DFT results

Task: estimate the r²SCAN+rVV10 result for Ca2TeSe in R-3m (temperature: 300, grain: 20).
Answer: phonon thermal conductivity along the c axis at 300 K from r2SCAN Boltzmann transport calculations 7.18 W/(m K)

Task: estimate the r2SCAN result for ZnBe3Se4 in I-42m (temperature: 300).
Answer: phonon thermal conductivity along the c axis at 300 K from r2SCAN Boltzmann transport calculations 25.40 W/(m K)

Task: estimate the r2SCAN result for In7As5S3 in R3m (temperature: 300, grain: 50).
Answer: phonon thermal conductivity along the c axis at 300 K from r2SCAN Boltzmann transport calculations 9.28 W/(m K)

Task: estimate the r²SCAN+rVV10 result for InGa3S4 in P21/m (temperature: 300).
Answer: phonon thermal conductivity along the c axis at 300 K from r2SCAN Boltzmann transport calculations 3.38 W/(m K)

Q: What does r2SCAN give for Cs3YBi2 in Ibam (temperature: 300)?
A: The phonon thermal conductivity along the c axis at 300 K from r2SCAN Boltzmann transport calculations is 0.60 W/(m K).

Task: estimate the r2SCAN result for LiMoO2 in P-1 (temperature: 300).
Answer: phonon thermal conductivity along the c axis at 300 K from r2SCAN Boltzmann transport calculations 4.84 W/(m K)

Q: What does r2SCAN give for Ra3La(BO3)3 in R-3 (temperature: 300)?
A: The phonon thermal conductivity along the c axis at 300 K from r2SCAN Boltzmann transport calculations is 1.02 W/(m K).

Q: What does r²SCAN+rVV10 give for Na2AgBi in Cmcm (temperature: 300)?
A: The phonon thermal conductivity along the c axis at 300 K from r2SCAN Boltzmann transport calculations is 1.56 W/(m K).

Q: What does r2SCAN give for 3C-GeC (temperature: 300, grain: 20)?
A: The phonon thermal conductivity along the c axis at 300 K from r2SCAN Boltzmann transport calculations is 286.72 W/(m K).

Task: estimate the r2SCAN result for delafossite LaCuO2 in R-3m (temperature: 300).
Answer: phonon thermal conductivity along the c axis at 300 K from r2SCAN Boltzmann transport calculations 20.03 W/(m K)

Q: What does r2SCAN give for monoclinic double perovskite Sr2DyTaO6 (temperature: 300)?
A: The phonon thermal conductivity along the c axis at 300 K from r2SCAN Boltzmann transport calculations is 3.19 W/(m K).

Q: What does r2SCAN give for cubic KTaO3 (temperature: 300)?
A: The phonon thermal conductivity along the c axis at 300 K from r2SCAN Boltzmann transport calculations is 9.56 W/(m K).
Experimentally, it has a thermal conductivity of 13.1 W/(m K) (300 K).